Computed values

Formula & Symmetry & Case & Theory & Remark & Result & measured \\
\hline
tetragonal ScZr$_{4}$N$_{4}$ (scandium zirconium nitride) & I4/m, No. 87 & - & phonons alone in r2SCAN, at 300 K & - & electronic mean free path ℓ at room temperature from r²SCAN, with any spin–orbit coupling correction included 5.0 nm; resistivity due to phonon scattering at room temperature, calculated with the r2SCAN functional and any correction for spin-orbit interaction 34.95 μΩ·cm & - \\
hexagonal Mg$_{2}$Sn$_{3}$O$_{8}$ (magnesium tin oxide) & P6$_{3}$mc, No. 186 & - & r2SCANh & - & magnetic moment per atom 0.00 μ_B/atom & - \\
monoclinic TiTe$_{3}$ (titanium telluride) & P2$_{1}$/m, No. 11 & (001) face & r2SCAN+rVV10 & - & surface energy σ 0.21 J/m^2 & - \\
Ca2ZnSi3 & Fmmm & - & DFT (r2SCAN) & - & V/N 20.7 Å³/atom & - \\
monoclinic Ga$_{4}$Al$_{2}$O$_{9}$ (gallium aluminum oxide) & C2/m, No. 12 & - & hybrid DFT (HSE06) & - & E$_{form}$ -2.35 eV atom⁻¹ & - \\
rhombohedral HgZnTeS & R3m, No. 160 & - & Boltzmann equation in r2SCAN+rVV10 & without scattering by electrons & ratio of largest to smallest principal lattice thermal conductivity at room temperature from the phonon Boltzmann equation at the r²SCAN level 2.01; lowest principal lattice thermal conductivity at room temperature from the phonon Boltzmann equation with r2SCAN force constants 1.12 W/mK; average κ$_{lat}$ (r2SCAN+vdW, 300 K) 1.87 W/mK & - \\
monoclinic Tb$_{3}$OsCl$_{3}$ (terbium osmium chloride) & P2$_{1}$/m, No. 11 & - & DFT (r2SCAN) & - & daylight transmittance at a film thickness of 10 nm 46 %; −Re(ε)/Im(ε) at a wavelength of 633 nm 0.00; spectral reflectance at 633 nm 30 %; polarised reflectance contrast ΔR at 633 nm 12 points & - \\
cubic perovskite BaBiO$_{3}$(110) & - & - & DFT-PBEsol & - & work function φ 4.57 eV & - \\
tetragonal CuIn$_{2}$PS$_{2}$ & I-4m2, No. 119 & - & r2SCAN+rVV10 & - & LTC in the direction of easiest heat flow at room temperature from the phonon Boltzmann equation at the r2SCAN level 9.91 W/mK & - \\
K2ZnTe2 & Ibam & - & r2SCAN+rVV10 & - & calculated band gap E$_{g}$ 2.33 eV & band gap 3.0 eV (powder, optical) \\
wurtsalt ZnZrN$_{2}$ & - & - & hybrid DFT (HSE06) & - & largest principal value of the lattice thermal conductivity tensor at room temperature (HSE06, phonon BTE) 9.42 W/mK & - \\
monoclinic Na$_{2}$CrF$_{4}$ (sodium chromium fluoride) & P2$_{1}$/c, No. 14 & double counting: following, kelvin: 600 & r2SCAN+DMFT at 600 K & - & magnetic-ion PDOS normalized to the total DOS at the poorer DMFT gap edge (0 when the gap is absent or determined by a wide band) 87 % & - \\
Mg2ZnSeS2 & Cmc21 & - & hybrid DFT (HSE06) & - & calculated band gap E$_{g}$ 3.81 eV & - \\
orthorhombic BaCaMgAs$_{2}$ (barium calcium magnesium arsenide) & Cmc2$_{1}$, No. 36 & - & Boltzmann equation in r2SCAN+rVV10 & - & relative coherence contribution to the lattice thermal conductivity at room temperature (BTE, r2SCAN) 3.81 %; ratio of largest to smallest principal lattice thermal conductivity at room temperature from the phonon Boltzmann equation at the r²SCAN level 1.59; lowest principal lattice thermal conductivity at room temperature from the phonon Boltzmann equation with r2SCAN force constants 1.86 W/mK; r2SCAN BTE mode-averaged phonon linewidth normalized by frequency at room temperature 1.48 %; average κ$_{lat}$ (r2SCAN+vdW, 300 K) 2.3 W/mK & - \\
tetragonal CsNaTe (cesium sodium telluride) & P4/nmm, No. 129 & - & AMSET without the carriers' screening of phonons (r2SCAN's bands fitted to HSE06's, with spin-orbit coupling) & - & relative contribution of polar optical phonons to hole scattering in the pure crystal at 600 K 98 %; ratio of the maximum p-type power factor along the best axis to the worst-axis power factor at the same carrier concentration (AMSET, 600 K) 7.2; maximum p-type power factor along the best axis at 600 K from AMSET 1.3 μW/(cm K²); electrical conductivity σ computed with AMSET for 10¹⁹ cm⁻³ hole doping at 600 K 3 S/cm; hole mobility at p = 10¹⁹ cm⁻³ and 600 K (AMSET) 2 cm²/(V s) & - \\
tetragonal Al$_{2}$PbTe (aluminum lead telluride) & I-42d, No. 122 & - & r2SCAN+rVV10 & - & LTC in the direction of easiest heat flow at room temperature from the phonon Boltzmann equation at the r2SCAN level 8.40 W/mK & - \\
orthorhombic TaI$_{2}$Cl$_{2}$ & Immm, No. 71 & - & strained cells' levels (r2SCAN, without spin-orbit coupling) & - & valence-band deformation potential 1.3 eV & - \\
orthorhombic BaW$_{2}$O$_{6}$ (barium tungsten oxide) & Cmcm, No. 63 & - & r2SCANh & - & magnetic moment per atom 0.00 μ_B/atom & - \\
hexagonal CaGa$_{2}$P$_{2}$ (calcium gallium phosphide) & P6$_{3}$/mmc, No. 194 & - & r2SCAN+rVV10 & - & E$_{form}$ -0.81 eV atom⁻¹ & - \\
Ag4Au4Sn & I4/mmm & - & r2SCAN+rVV10 & - & magnetic moment per atom 0.00 μ_B/atom & - \\
HgGe2Bi2 & I4/mmm & - & r2SCAN+rVV10 & - & density 8.60 g/cc; E$_{hull}$ (compound itself excluded from the hull) 267 meV per atom; atomization energy per atom 2.52 eV atom⁻¹; total DOS at the Fermi energy 0.24 per eV per atom & - \\
C6O2F4 & P21/c & - & r2SCAN+D4 & - & magnetic moment per atom 0.00 μ_B/atom & - \\
zircon-type HfSiO$_{4}$ & - & - & r2SCAN0 & - & magnetic moment per atom 0.00 μ_B/atom & - \\
rhombohedral Ni$_{3}$TeO$_{6}$ & R3, No. 146 & - & DFT (r2SCAN) & the magnetic order is undecided & magnetic moment per atom 0.00 μ_B/atom & - \\
tetragonal Nb$_{4}$CrSi$_{3}$ (niobium chromium silicide) & I4/mcm, No. 140 & (411) face, without spin polarization & DFT-PBEsol & - & work function φ 4.22 eV & - \\
trigonal Al$_{2}$WO$_{6}$ (aluminum tungsten oxide) & P-31m, No. 162 & - & Boltzmann equation in r2SCAN & - & relative coherence contribution to the lattice thermal conductivity at room temperature (BTE, r2SCAN) 1.58 %; ratio of largest to smallest principal lattice thermal conductivity at room temperature from the phonon Boltzmann equation at the r²SCAN level 1.21; lowest principal lattice thermal conductivity at room temperature from the phonon Boltzmann equation with r2SCAN force constants 21.38 W/mK; average frequency-normalised phonon broadening at room temperature at the r2SCAN level 0.8 %; isotropic average of the lattice thermal conductivity tensor at room temperature (Boltzmann transport, r2SCAN meta-GGA) 22.85 W/mK & - \\
tetragonal CrTi$_{4}$N$_{5}$ (chromium titanium nitride) & I4/m, No. 87 & - & DFT (r2SCAN) & - & V/N 9.4 Å³/atom & - \\
MgHf2N3 & Pnma & - & G₀W₀@r2SCAN & - & hot-electron lifetime at 2 eV (G0W0) 9.1 fs; λ$_{IMFP}$ of electrons at an energy of 2 eV (G0W0) 5.6 nm; λ$_{IMFP}$ of electrons at an energy of 5 eV (G0W0) 0.8 nm & - \\
tetragonal Zr-Os compound Zr$_{3}$Os(001) & I-42m, No. 121 & - & DFT (r2SCAN) & - & surface energy σ 1.73 J/m^2 & - \\
hexagonal AuSb (gold antimonide) & P6$_{3}$/mmc, No. 194 & (10-10) face & r2SCAN+rVV10 & - & work function φ 4.52 eV & - \\
monoclinic Ho$_{2}$O$_{3}$ & - & - & hybrid DFT (HSE06) & 4f levels left out & calculated direct band gap 5.86 eV; calculated electronic band gap E$_{g}$ with SOC included 5.62 eV & Ho2O3 (Ia-3): band gap 5.3 eV \\
orthorhombic Zr-Ga compound ZrGa$_{2}$ & Cmmm, No. 65 & - & DFT (r2SCAN) & - & E$_{form}$ -0.62 eV atom⁻¹ & - \\